DFT results

* cubic PbSrFeBiO6 (F-43m): r2SCAN (remark: not the ground state) maximum site-projected spin moment 2.849 μ_B
* FePO4-II, spins alternating (001) planes: r2SCAN maximum site-projected spin moment 4.155 μ_B, energy difference E − E(FM start) -37.89 meV per Fe atom [experiment: FePO4 (Pnma): ordered moment 4.15 μB (for Fe, at 2 K, by neutron diffraction, on a powder)]
* cubic KMnF3: PBEsol maximum site-projected spin moment 4.367 μ_B [experiment: ordered moment 5 μB (perovskite, for Mn)]
* Mn2PCl (P4mm): PBE maximum site-projected spin moment 3.283 μ_B